{"formula": "ordered Hf0.5Zr0.5SeTe", "sg": "#10", "xc": "PBE+D3(BJ)", "bulk modulus [GPa]": 31}
{"formula": "lithium iridium osmium oxide Li2IrOsO6", "sg": "#148", "case": "neutral iridium on the osmium site, 40-atom cell, μ_i = μ_i(pure element)", "xc": "PET-MAD-S 1.6 (machine-learned potential)", "defect formation energy [eV]": 1.4}
{"formula": "SiO2", "sg": "#33", "xc": "Vashishta (force field)", "volume [Å³/atom]": 14, "measured": "SiO2 (P3221): volume = 12.55 Å³/atom (diffraction)"}
{"formula": "GaBNP", "sg": "#160", "xc": "HSE06@PBE", "calculated smallest direct gap [eV]": 1.532}
{"formula": "ordered Cd0.6Hg0.4Se", "sg": "#119", "case": "(100) face, slab thickness = 8.7 Å", "xc": "DFT (PBEsol)", "mean distance to the nearest neighbour [Å]": 2.593, "distance between the film's outermost nuclei [Å]": 6.981, "shortest distance between two atoms [Å]": 2.581}
{"formula": "barium strontium bismuth chloride BaSrBiCl", "sg": "#123", "case": "(110) face, slab thickness = 13.2 Å", "xc": "DFT (r2SCAN)", "calculated band gap [eV]": 0.7}
{"formula": "manganese rhenium germanide MnReGe2", "sg": "#4", "case": "(001) face, slab thickness = 9.6 Å", "xc": "DFT (PBEsol)", "surface energy [J/m2]": 2.2}
{"formula": "indium lead telluride InPbTe2", "sg": "#123", "case": "(110) face, slab thickness = 6.3 Å", "xc": "DFT (PBEsol)", "mean distance to the nearest neighbour [Å]": 2.996, "distance between the film's outermost nuclei [Å]": 3.506, "shortest distance between two atoms [Å]": 2.942}